Calculated properties

Within PBE0@PBE, HfPtS4 [No. 10] (under biaxial strain of -2.4% in the (100) plane) is found to have a theoretical min. direct gap of 2.274 eV.
In2TeS [Fmmm] (-1% biaxial strain in the (100) plane) was studied in DFT (PBE) (remark: doubtful: the gap is so narrow that the bands may be crossed or inverted), where its theoretical min. direct gap equals 0.034 eV.
Within DFT (PBEsol), Pb2HfZrO6 [I4/m] is found to have a calculated density of 9.386 g/cm^3, an average nearest-neighbor distance of 2.184 angstrom, an a-axis length of 5.759 angstrom, a unit-cell parameter c of 8.323 angstrom and an average nearest-neighbor distance at the 6-coordinate Zr site of 2.092 angstrom.
Within SevenNet-l3i5+D3(BJ) (machine-learned potential), Li2TaNbO6 [No. 146] (under biaxial strain of +2% in the (0001) plane) is found to have a volume of 11 Å³/atom.
Within MACE-MPA-0+D3(BJ) (machine-learned potential), TiYAl2O6 [No. 44] (remark: without LO-TO splitting) is found to have a highest-frequency Γ mode without LO–TO splitting of 781 1/cm.
Sr3Ru2NiO9 [No. 63] was studied in r2SCAN meta-GGA, where its highest spin magnetic moment among all atomic sites equals 1.710 μB.
ErEuPd8B2 [No. 191] was studied in PBE+U, where its a-axis length equals 5.472 angstrom and its unit-cell parameter c equals 7.594 angstrom.
Within DFT (PBEsol), cubic SrRuO3 [Pm-3m] (at 5 GPa) is found to have a volume of 12 Å³/atom. Experimentally, SrRuO3 (Pnma) at ambient pressure has a volume of 12.08 Å³/atom (diffraction).
cubic double perovskite Ba2CaOsO6 (+1% biaxial (111) strain at constant perpendicular cell length) was studied in DFT (PBEsol) (remark: not the ground state), where its net magnetization equals 0.2 μ_B/atom.
Within DFT (PBEsol), a sheet of ordered W0.5Mo0.5Se2 is found to have a VBM depth below vacuum of 5.2 eV.
Within DFT (PBE), a sheet of SnSeTe is found to have a lowest Γ-point phonon frequency excluding acoustic modes (imaginary reported as negative) of -62.52 1/cm.
Within DFT (PBE), CeCuGeH [No. 164] is found to have a shear modulus (VRH average) of 61.38 GPa, a VRH Young's modulus of 149.7 GPa, a C11 of 196.3 GPa, a C12 of 57.46 GPa and a C13 of 50.84 GPa.
Within PBE+D3(BJ), NbSSe [No. 160] (at the lattice parameters of ReSSe) is found to have a near-Fermi-level density of states (DOS, window half-width ≈ 0.2 eV) of 1.055 states/eV per atom and an average Fermi velocity of 1.946 10⁵ m/s.
GeSi5C6 [No. 157] (under biaxial strain of -0.5% in the (10-10) plane) was studied in HSE06 hybrid DFT, where its theoretical electronic band gap equals 3.3 eV.
BiCrS2Br2 [No. 25] was studied in rev-vdW-DF2, where its a-axis length equals 3.752 angstrom, its cell parameter along the b axis equals 5.173 angstrom, its unit-cell parameter c equals 8.258 angstrom, its calculated density equals 5.024 g/cm^3, its average nearest-neighbor distance equals 2.595 angstrom and its distance from bromine to the closest atom in its first coordination shell equals 2.538 angstrom.
Within RPBE, ScTaO4 [P-4m2] (remark: doubtful: it includes the strain energy of another functional's geometry) is found to have a heat of formation of -2.8 eV atom⁻¹.